DFT results

Task: estimate the r2SCAN+SOC result for La₄N₂Te₃ (#15).
Answer: V/N 29.2 Å^3/atom

Q: What does r²SCAN give for NbSe₄Tl₃ (#217)?
A: The V/N is 31.5 Å^3/atom.

Q: What does HSEsol give for wurtzite beryllium sulfide (#186) (1.5 GPa)?
A: The V/N is 13.9 Å^3/atom.

Task: estimate the HSE06+D3(BJ) result for Cd2Cl3Br (Pmm2).
Answer: V/N 25.8 Å^3/atom

Task: estimate the r2SCAN+D4 result for AuBr₃Cs₂Rb₂ (#65).
Answer: V/N 44.8 Å^3/atom

Q: What does PET-MAD-S 1.6+D3(BJ) (machine-learned potential) give for Br₅InK₄ (#87)?
A: The V/N is 35.3 Å^3/atom.

Task: estimate the optB86b-vdW result for Pt₂S₈Se₂Sn₃ (#156) (uniaxial strain ∥ [11-20]: -1.5%).
Answer: V/N 21.7 Å^3/atom

Q: What does GGA-PBEsol give for lead dioxide (#12)?
A: The V/N is 14.8 Å^3/atom.
In the lab, PbO2 (P42/mnm) shows a volume of 13.88 Å³/atom (diffraction).

Q: What does r²SCAN give for NbRu₂Ti (#123)?
A: The V/N is 15.1 Å^3/atom.

Q: What does LDA give for Ga₃SrZn₂ (#191)?
A: The V/N is 18.5 Å^3/atom.

Task: estimate the r²SCAN result for Ag₂AsO₈PSr₂ (#38).
Answer: V/N 14.6 Å^3/atom

Q: What does r²SCAN give for HfN₄NbZr₂ (#47)?
A: The V/N is 11.6 Å^3/atom.

Q: What does PET-OMat-S (machine-learned potential) give for AlLaZn₃ (#107)?
A: The V/N is 20.1 Å^3/atom.

Q: What does MACE-MPA-0 (machine-learned potential) give for Lu3BiO3 (C2/m) (remark: doubtful: it relaxed to a cell whose proportions differ from the given one's by over 8%)?
A: The V/N is 18.0 Å^3/atom.

Task: estimate the PET-MAD-S 1.6 (machine-learned potential) result for CGe₂Si (#156).
Answer: V/N 16.1 Å^3/atom

Q: What does r²SCAN give for K2BaMgP2 (P-4m2)?
A: The V/N is 32.6 Å^3/atom.

Q: What does GGA-PBEsol give for ordered K₀.₅Rb₁.₅PdH₂ (#38) (uniaxial strain ∥ [010]: -0.8%)?
A: The V/N is 22.1 Å^3/atom.

Task: estimate the SevenNet-0+D3(BJ) (machine-learned potential) result for Fe₂OsP₈Ru (#12) (uniaxial strain ∥ [001]: +2%).
Answer: V/N 13.3 Å^3/atom

Task: estimate the SevenNet-0+D3(BJ) (machine-learned potential) result for Be4IrGa (F-43m).
Answer: V/N 9.4 Å^3/atom

Q: What does optB88-vdW give for Pd3AlGa2O6 (C2/m)?
A: The V/N is 11.4 Å^3/atom.

Q: What does r²SCAN give for discandium carbide (#141)?
A: The V/N is 17.4 Å^3/atom.

Task: estimate the MACE-MPA-0 (machine-learned potential) result for ScGa2AlN4 (Amm2) (-0.75% uniaxial strain along [100]).
Answer: V/N 12.1 Å^3/atom

Q: What does HSE06 give for CsS₃V (#20)?
A: The V/N is 26.9 Å^3/atom.

Q: What does rVV10 give for CdI2-type hafnium diselenide (1 GPa)?
A: The V/N is 25.1 Å^3/atom.